Within DFT-HSE06, tetragonal Cd2SiS4 in I-42m, tetragonal (uniaxial [100] strain of +2%) is found to have a calculated direct gap Eg,dir of 3.572 eV.

Within DFT-r2SCAN, monoclinic MgZnO2 in C2/m, monoclinic (-3% [010] uniaxial strain, lateral dimensions fixed) is found to have a calculated direct gap Eg,dir of 3.308 eV. When MgZnO2 (alloy, P63mc) is measured, the band gap is 4.5 eV (film).

Within PBE0@PBE, tetragonal KLiSe in P4/nmm, tetragonal (at 4.5 GPa) is found to have a calculated direct gap Eg,dir of 4.984 eV.

Rb2CaZnF6 in Fm-3m was studied in DFT-PBEsol, where its calculated direct gap Eg,dir equals 5.831 eV.

Within evGW@r2SCAN, monoclinic In3GaP2Sb2 in C2, monoclinic (+3% (100) biaxial strain) is found to have a calculated direct gap Eg,dir of 0.572 eV.

InAl3PSb3 in R3m (-2% uniaxial strain along [11-20]) was studied in r2SCAN+D3(BJ), where its calculated direct gap Eg,dir equals 0.601 eV.

trigonal Al2BPAs2 in P3m1, trigonal was studied in DFT-HSE06, where its calculated direct gap Eg,dir equals 1.126 eV.

Within HSE06+D3, trigonal HfRuI6 in P-31m, trigonal (-1.5% (0001) biaxial strain) is found to have a calculated direct gap Eg,dir of 2.599 eV, an E_strain of 0.966 meV atom⁻¹ and an average in-plane stress (tensile positive) of -0.237 GPa.

trigonal Mg2Cd4S3Se3 in P3m1, trigonal (at 3 GPa) was studied in DFT-r2SCAN, where its calculated direct gap Eg,dir equals 1.677 eV.

Rb3CuI2 in Immm was studied in DFT-HSE06, where its calculated direct gap Eg,dir equals 2.723 eV.

Within GW (G₀W₀@r2SCAN), monoclinic Sr2Sb2O2S3 in C2/m, monoclinic (-2.4% (001) biaxial strain) is found to have a calculated direct gap Eg,dir of 2.191 eV. Experiment gives unstrained Sr2Sb2O2S3 (P21/c) a band gap of 2.44 eV (powder, diffuse reflectance).

Within DFT-PBEsol, tetragonal CaGa2Se4 in I422, tetragonal is found to have a calculated direct gap Eg,dir of 1.736 eV.

rhombohedral Zr3SeS5 in R3, rhombohedral was studied in DD-RSH-CAM, where its calculated direct gap Eg,dir equals 2.294 eV.

Within DFT (LDA), tetragonal K2CdO2 in I4/mmm, tetragonal is found to have a calculated direct gap Eg,dir of 1.705 eV.

Within WC, trigonal InAl3P2As2 in P3m1, trigonal is found to have a calculated direct gap Eg,dir of 1.571 eV.

trigonal LaYO3 in P-3m1, trigonal was studied in revM06, where its calculated direct gap Eg,dir equals 7.302 eV.

Al2SnO5 in Cmcm (on the lattice of Al2TiO5) was studied in DFT (LDA), where its calculated direct gap Eg,dir equals 3.799 eV.

Within CAM-B3LYP, tetragonal NaSr2NSe in P4/mmm, tetragonal is found to have a calculated direct gap Eg,dir of 3.680 eV and a median photon energy hν for optical transitions of 8.913 eV.

Within TM, GaScIn2N4 in Cmmm is found to have a calculated direct gap Eg,dir of 0.912 eV.

Within DFT-HSE06, orthorhombic Ca2PF in Pmmn, orthorhombic is found to have a calculated direct gap Eg,dir of 1.947 eV.

Within DFT (LDA), trigonal BaGaAs in P3m1, trigonal (same cell size and shape as BaGaSb) is found to have a calculated direct gap Eg,dir of 0.810 eV.

monoclinic BiRhI6 in C2, monoclinic (uniaxial [100] strain of -1.5%) was studied in r2SCAN+rVV10, where its calculated direct gap Eg,dir equals 1.416 eV.

Within DFT-HSE06, trigonal GaAl7Sb8 in P3m1, trigonal is found to have a calculated direct gap Eg,dir of 1.228 eV.

monoclinic Pb3S2Se in C2/c, monoclinic was studied in DFT-r2SCAN, where its calculated direct gap Eg,dir equals 0.686 eV.

Within DFT-HSE06, rhombohedral Ba3Ca3Bi2SbH3 in R32, rhombohedral (at 4 GPa) is found to have a calculated direct gap Eg,dir of 1.007 eV.

orthorhombic ScAlN2 in Cmmm, orthorhombic was studied in evGW0@r2SCAN, where its calculated direct gap Eg,dir equals 2.364 eV.

Within HISS+SOC, InAl4N2P3 in R3m (+3% biaxial strain in the (10-10) plane, other dimensions held) is found to have a calculated direct gap Eg,dir of 0.736 eV, an E_strain of 25.91 meV atom⁻¹ and an average in-plane stress (tensile positive) of 7.663 GPa.

Ag2CO3 in P21/m was studied in HISS, where its calculated direct gap Eg,dir equals 3.643 eV.

rhombohedral InGa3P3Sb in R3m, rhombohedral was studied in HISS, where its calculated direct gap Eg,dir equals 0.727 eV.

Within DD-r2SCANH, YGaCO in R-3m is found to have a calculated direct gap Eg,dir of 2.811 eV.

trigonal Sr3As2 in P-3m1, trigonal (same cell size and shape as Sr3P2) was studied in HSE03, where its calculated direct gap Eg,dir equals 1.502 eV.

Within PBEsol0, cubic Li3As in Fm-3m, cubic is found to have a calculated direct gap Eg,dir of 4.146 eV.